First-principles data

hexagonal Ge2Bi2Te5 (space group P-3m1) by r²SCAN+rVV10 → formation energy -0.15 eV/atom; vs observed: formation enthalpy -210 kJ/mol (powder, 298 K, EMF of concentration cells)
ordered CuIn<sub>0.5</sub>Al<sub>0.5</sub>SSe (space group C2) by PET-OMat-S (machine-learned potential) → formation energy -0.58 eV/atom
LaPt<sub>2</sub>Sn<sub>2</sub> (space group I4/mmm) by DFT-PBEsol → formation energy -0.85 eV/atom
CrB2 (space group P63/mmc) by PET-OMat-S (machine-learned potential) → formation energy -0.41 eV/atom; vs observed: CrB2 (C32, hexagonal, P6/mmm): formation enthalpy -31 kcal/mol, or -0.448 eV/atom